bismuth telluroiodide (BiTeI) (P3m1, No. 156), ultrathin sheet, 1-layer-thick film
functional: LDA
calculated minimum vertical band gap: 1.911 eV
experimental value: bulk BiTeI (P-3m1): band gap 0.38 eV

GaInSSe (R3m, No. 160), ultrathin sheet, 1-layer-thick film
functional: HSE06@PBE
calculated minimum vertical band gap: 2.787 eV

Ge2Sb2Te5 (Cm), (010) surface, 6.0 Å film
functional: HSE06
calculated minimum vertical band gap: 1.047 eV
experimental value: bulk Ge2Sb2Te5 (hexagonal, P-3m1): optical gap 0.5 eV

wurtzite aluminum nitride
functional: PBE
calculated minimum vertical band gap: 4.352 eV
experimental value: band gap 6.2 eV (wurtzite, 300 K, direct)

beta-Ga2O3 (C2/m), (001) surface, 22.3 Å film
functional: HSE06
calculated minimum vertical band gap: 3.043 eV
experimental value: bulk Ga2O3 (β, C2/m): smallest direct gap 4.9 eV (ARPES)

magnesium germanium arsenide (MgGeAs₂) (I-42d, No. 122)
functional: HSE06
calculated minimum vertical band gap: 1.504 eV

barium yttrium tantalate (Ba₂YTaO₆) (Fm-3m, No. 225), (110) surface, 6.0 Å slab
functional: PBE
calculated minimum vertical band gap: 2.202 eV
experimental value: bulk Ba2YTaO6 (Fm-3m): band gap 4.6 eV (powder, diffuse reflectance)

Ba₂OS (11-20) (R-3m, No. 166), 6.2 Å slab
functional: HSEsol
calculated minimum vertical band gap: 2.596 eV

wurtzite zinc selenide (10-10) (P6₃mc, No. 186), 3.4 Å slab
functional: PBE+U
calculated minimum vertical band gap: 2.586 eV
experimental value: bulk ZnSe (wurtzite, P63mc): band gap 2.8 eV

magnesium metagermanate (MgGeO₃) (C2/m, No. 12), (001) surface, 18.7 Å slab
functional: HSE06@PBE
calculated minimum vertical band gap: 4.423 eV
experimental value: bulk MgGeO3 (Pbca): optical gap 5.68 eV (polycrystal, 295 K, diffuse reflectance)

palladium selenite (PdSeO₃) (P2₁/m, No. 11)
functional: HSE06@PBE
calculated minimum vertical band gap: 2.916 eV

hexagonal tungsten disilicide (P6₂22, No. 180)
functional: HSE06
calculated minimum vertical band gap: 1.175 eV

cubic aluminum phosphide
functional: HSE06
calculated minimum vertical band gap: 4.163 eV
experimental value: smallest direct gap 3.62 eV

Bi₂Te₂Se (R-3m, No. 166)
functional: MS2
remark: doubtful: the gap is so narrow that the bands may be crossed or inverted
calculated minimum vertical band gap: 0.073 eV
experimental value: band gap 0.3 eV (kawazulite, rhombohedral tetradymite-type, single crystal, 295 K, infrared reflectance with Kramers-Kronig analysis)

alpha-bismuth oxide
functional: HSE06@PBE
calculated minimum vertical band gap: 3.544 eV
experimental value: Bi2O3 (β, tetragonal, P-421c): band gap 2.58 eV

In2PBi (R3m), (11-20) surface, 6.6 Å film
functional: PBEsol
remark: doubtful: the gap is so narrow that the bands may be crossed or inverted
calculated minimum vertical band gap: 0.333 eV

SnSSe (P-3m1, No. 164), ultrathin sheet, 2-layer slab
functional: LDA (VWN)
calculated minimum vertical band gap: 1.101 eV

3R-MoSSe (R3m), sheet, 4 layers
functional: PBE+D3(BJ)
remark: doubtful: the gap is so narrow that the bands may be crossed or inverted
calculated minimum vertical band gap: 0.294 eV

AgPS₃ (110) (C2/m, No. 12), 17.0 Å slab
functional: PBE
calculated minimum vertical band gap: 1.605 eV

2H delafossite AlAuO₂
functional: HSE06@PBE
calculated minimum vertical band gap: 2.556 eV

Zn₂SeTe (11-20) (P3m1, No. 156), 4.1 Å slab
functional: HSE06
calculated minimum vertical band gap: 3.655 eV
experimental value: bulk ZnSe0.5Te0.5 (alloy, F-43m): band gap 2.12 eV

alpha-cristobalite SiO2 (P41212), (001) surface, 5.3 Å film
functional: HSE06
calculated minimum vertical band gap: 5.131 eV
experimental value: bulk SiO2 (P42/mnm): optical gap 8.75 eV (single crystal, 290 K, optical absorption threshold)

α-germanium (111), H-capped slab of thickness 13.0 Å
functional: r²SCAN
calculated minimum vertical band gap: 0.764 eV

NbAlN₂Br₂ (Pm, No. 6), ultrathin sheet, 1-layer-thick film
functional: HSE06
calculated minimum vertical band gap: 2.999 eV